First-principles data

Crystal  Space group  System  experiment  Functional  Remark  Cell volume per atom [A^3/atom]
WSiC2  P3m1  -0.75% biaxial strain in the (0001) plane  -  PBEsol  -  11.3
ω-Ta  P6/mmm  -  Ta (P-421m): volume 18.41 Å³/atom (diffraction)  PBE  -  18.6
B3Sb2As  Imm2  -  -  r2SCAN  -  16.6
W2MoNbSe8  P3m1  at 4 GPa  -  rev-vdW-DF2  -  19.5
RuNiGe2  P4/mmm  -  -  r2SCAN  -  13.1
WPtS4  P2/m  at 0.5 GPa  -  vdW-DF-cx  -  18.1
MgCuO2  P-6m2  -  -  LDA  -  10.6
Ge2SiC  Cm  +1.5% uniaxial strain along [001]  -  r2SCAN  -  16.2
Ta2NbAl6  C222  -  -  PET-OMat-S (machine-learned potential)  -  16.9
L12 NbZn3  -  -  volume 15.22 Å³/atom (diffraction)  PET-OMat-S (machine-learned potential)  -  15.3
zinc-blende InP  F-43m  -  volume 25.41 Å³/atom (diffraction)  PET-MAD-S 1.6+D3(BJ) (machine-learned potential)  -  25.4
InGaAlP3  P3m1  -  -  optB88-vdW  -  23.1
Sr2TiRuO6  P4/mmm  -  -  PBEsol  doubtful  11.8
ZnSiAsSb  R3m  -0.5% biaxial strain in the (0001) plane  -  PBE  -  25.5
TiTaAlC  P6_3mc  -  -  r2SCAN  -  14.0
ordered Ta0.5Nb0.5As0.5P0.5  Imm2  -1.2% biaxial strain in the (010) plane  -  PBEsol  -  16.1